DFT results

W$_2$GeSi$_3$ (Amm2) (+1.6% (001) biaxial strain, out-of-plane dimension fixed) was studied in DFT-PBEsol, where its DOS within ~0.2 eV of E$_F$ equals 0.116 states/eV per atom, its energy relative to the unstrained structure equals 11.24 meV/atom and its avg. in-plane stress (+ = tension) equals 8.030 GPa.

Within DFT-r2SCAN, LaYO$_3$ (lanthanum yttriate) (P$\bar{3}$m1) (ε$_{biax}$ = +0.5% in the (10$\bar{1}$0) plane) (remark: without LO-TO splitting) is found to have a maximum zone-center phonon frequency (no LO-TO splitting) of 548 cm⁻¹.

BaAu5 (P6/mmm) was studied in DFT-r2SCAN, where its mean atomic volume equals 22.4 Å3/atom. As measured, BaAu5 (P6/mmm) has a volume of 21.23 Å³/atom (diffraction).

Y$_2$PdO$_4$ (I4/mmm) was studied in DFT-PBEsol, where its theoretical bandgap equals 0.00 eV.

Within DFT-PBE, NiFe (R-3m) is found to have a ΔE$_f$ of -0.01 eV per atom.

K$_3$Cd$_2$Cl$_7$ (I4/mmm) (ε$_{biax}$ = -1.5% in the (100) plane) was studied in DFT-PBE, where its electron band mass equals 0.44 m_e.

Mo2SSe2Te (P3m1) was studied in PBE+D3(BJ), where its cell length a equals 3.296 angstrom, its cell parameter along the c axis equals 12.82 angstrom, its density equals 7.014 g/cc, its ⟨d$_{NN}$⟩ equals 2.522 angstrom, its shortest Te nearest-neighbour distance equals 2.698 angstrom and its longest Te bond length in the first coordination shell equals 2.698 angstrom.

A sheet of CdBr2 was studied in DFT-HSE06, where its theoretical lowest direct band-gap energy E$_{dir}$ equals 4.460 eV.

Within MACE-MPA-0 (machine-learned potential), K$_2$Zn$_3$N$_2$Te (P6/mmm) is found to have an isotropic shear modulus μ (Hill approximation) of 9.14 GPa, a modulus of elasticity (Hill average) of 25.36 GPa, an elastic constant C$_{11}$ of 74.97 GPa, an elastic constant C$_{12}$ of 63.06 GPa, an elastic constant C$_{13}$ of 13.11 GPa and an elastic constant C$_{33}$ of 45.89 GPa.

Within MACE-MPA-0 (machine-learned potential), ErTlSeTe (R3m) is found to have a ΔE$_f$ of -1.23 eV per atom.

Co$_{10}$Pt$_5$Ni (Pm) was studied in RPBE, where its theoretical bandgap equals 0.00 eV.

Within PBE+D3(BJ), Ga2SeS (P-6m2) (at 2 GPa) is found to have a theoretical bandgap of 1.14 eV.

GeGa4Te7 (P-3m1) was studied in rev-vdW-DF2, where its mean atomic volume equals 26.9 Å3/atom.

Zn2SSe (P-4m2) (+3% biaxial strain in the (100) plane, other dimensions held) was studied in DFT-PBEsol (remark: without LO-TO splitting), where its maximum zone-center phonon frequency (no LO-TO splitting) equals 262 cm⁻¹.

Within SevenNet-l3i5 (machine-learned potential), HfZrO$_4$ (hafnium zirconate) (P2$_1$/c) (+2.25% shear deformation between [001] and [010]) is found to have an energy relative to the unstrained structure of 3.318 meV/atom and a shear stress component of 3.623 GPa.

Within DFT-PBEsol, Cu$_6$AlGa (Pmm2) is found to have a mean atomic volume of 12.0 Å3/atom.

Ga$_4$PAsSb$_2$ (P3m1) was studied in DFT-r2SCAN, where its theoretical bandgap equals 0.00 eV.

A 2D form of Mo$_2$S$_3$Se was studied in MS2 (remark: doubtful), where its conduction band minimum below the vacuum level equals 5.39 eV.

ZrGeO$_4$ (zirconium orthogermanate) (P4/nbm) was studied in DFT-PBEsol, where its isotropic shear modulus μ (Hill approximation) equals 77.87 GPa, its modulus of elasticity (Hill average) equals 210.2 GPa, its Poisson's ratio (Hill) equals 0.350, its longitudinal acoustic velocity (polycrystalline average) equals 7.409 km s⁻¹ and its aggregate shear-wave velocity V$_S$ equals 3.560 km s⁻¹.

Ge$_8$SSe$_7$ (Cm) (uniaxial strain ∥ [010]: -2.25%) was studied in rev-vdW-DF2, where its cell length a equals 9.004 angstrom, its lattice parameter b equals 7.551 angstrom, its cell parameter along the c axis equals 10.95 angstrom, its density equals 5.201 g/cc, its ⟨d$_{NN}$⟩ equals 2.551 angstrom and its shortest Se nearest-neighbour distance equals 2.580 angstrom.

A sheet of SnBrI (on the lattice of PbBrI) was studied in DFT-PBEsol, where its electron band mass equals 0.29 m_e.

Within DFT-r2SCAN, La$_2$PtO$_4$ (I4/mmm) (at 2 GPa) is found to have a theoretical bandgap of 0.00 eV.

CsCu2Br3 (Cmcm) (at 1 GPa) was studied in DFT-PBEsol (remark: without LO-TO splitting), where its maximum zone-center phonon frequency (no LO-TO splitting) equals 201 cm⁻¹.

Within MACE-MPA-0 (machine-learned potential), AlSb (F-43m) is found to have a mean atomic volume of 29.9 Å3/atom. Measurements on AlSb (F-43m) find a volume of 28.86 Å³/atom (diffraction).